We ran r²SCAN+U+rVV10 on CoSnWO6 [P-31c] and found that its volume per atom is 11 Å3/atom.
When Sr₃Co₂O₆ [C2/m, monoclinic] is calculated with r²SCAN+U, the volume per atom is 14 Å3/atom.
We ran PBEsol on ordered Hf₀.₅Ti₀.₅Mn₂ [F4̄3m, cubic] and found that its volume per atom is 13 Å3/atom.
We ran HSE06 on K₂Mo₂O₇ [C2/c, monoclinic] and found that its volume per atom is 19 Å3/atom. When K2Mo2O7 (P-1) is measured, the volume is 15.79 Å³/atom (diffraction).
When CaAgCoF₆ [P2₁2₁2₁, orthorhombic] is calculated with r²SCAN+U, the volume per atom is 14 Å3/atom.
We ran r2SCAN on Sr2GaCrPO3 [P4/nmm] and found that its volume per atom is 15 Å3/atom.
When Sr₂Ga₂Si₃O₉ [R3, rhombohedral] is calculated with r2SCAN, the volume per atom is 16 Å3/atom.
We ran r²SCAN+D4 on Hg3Sb2Se3 [R3m] and found that its volume per atom is 30 Å3/atom.
When Y₂PtO₅ [C2/m, monoclinic] (NSP calculation) is calculated with r2SCAN, the volume per atom is 13 Å3/atom.
When Mg₄SnO₅ [I4/m, tetragonal] is calculated with r²SCAN+rVV10, the volume per atom is 13 Å3/atom.
When Th₂SbN [P4/nmm, tetragonal] is calculated with r2SCAN, the volume per atom is 25 Å3/atom.
We ran r²SCANh on Ba₂SnTcO₆ [P4/mmm, tetragonal] and found that its volume per atom is 14 Å3/atom.
We ran r²SCAN+U on MnScThO₅ [Pnma, orthorhombic] and found that its volume per atom is 13 Å3/atom.
When Sr₃Nb₂CS₄ [P2/c, monoclinic] is calculated with r²SCAN+rVV10, the volume per atom is 22 Å3/atom.
When SrScRhS₄ [R3m, rhombohedral] is calculated with r2SCAN, the volume per atom is 21 Å3/atom.
When Bi2AlO5 [P21] is calculated with r²SCAN+rVV10, the volume per atom is 14 Å3/atom.
We ran r²SCAN+rVV10 on Au₂VSb [C2/m, monoclinic] and found that its volume per atom is 20 Å3/atom.
When CuGe₂Sb₂ [R3̄m, rhombohedral] is calculated with r²SCAN+rVV10, the volume per atom is 24 Å3/atom.
We ran r²SCAN+rVV10 on Co5Al2Te3 [P-3m1] and found that its volume per atom is 16 Å3/atom.
We ran r2SCAN on La₂MoN₃ [P2₁/m, monoclinic] and found that its volume per atom is 15 Å3/atom.
When RbCeHgO₃ [C2/m, monoclinic] is calculated with r2SCAN, the volume per atom is 22 Å3/atom.
We ran r²SCAN+rVV10 on Cu₃ZnO₄ [P4₂/mmc, tetragonal] and found that its volume per atom is 11 Å3/atom.
When ZrNb2Fe4Si [R3m] is calculated with PBEsol, the volume per atom is 13 Å3/atom.
When Bi₂FeO₅ [Pmc2₁, orthorhombic] is calculated with r²SCAN+U, the volume per atom is 15 Å3/atom.
We ran HSE06+D3 on CHBNF₃ [Pnma, orthorhombic] and found that its volume per atom is 12 Å3/atom.
We ran r2SCAN on WSe₂ [C2/m, monoclinic] (NSP calculation) and found that its volume per atom is 23 Å3/atom. Experimentally, WSe2 (P63/mmc) has a volume of 20.26 Å³/atom (diffraction).
We ran r2SCAN on PtTcO₄ [I4₁md, tetragonal] and found that its volume per atom is 11 Å3/atom.
When ordered GeTe₀.₇₅S₀.₂₅ [R3m, rhombohedral] is calculated with vdW-DF-cx, the volume per atom is 26 Å3/atom.
When Tc₇SiO₂₄ [R3̄, rhombohedral] is calculated with r2SCAN, the volume per atom is 12 Å3/atom.
We ran r²SCAN+rVV10 on Ag₅S₃ [P2₁/c, monoclinic] and found that its volume per atom is 19 Å3/atom.
When ZnScO [P2₁/c, monoclinic] is calculated with r2SCAN, the volume per atom is 14 Å3/atom.
When Mg₃Sb₂As₄ [C2/m, monoclinic] is calculated with r²SCAN+rVV10, the volume per atom is 24 Å3/atom.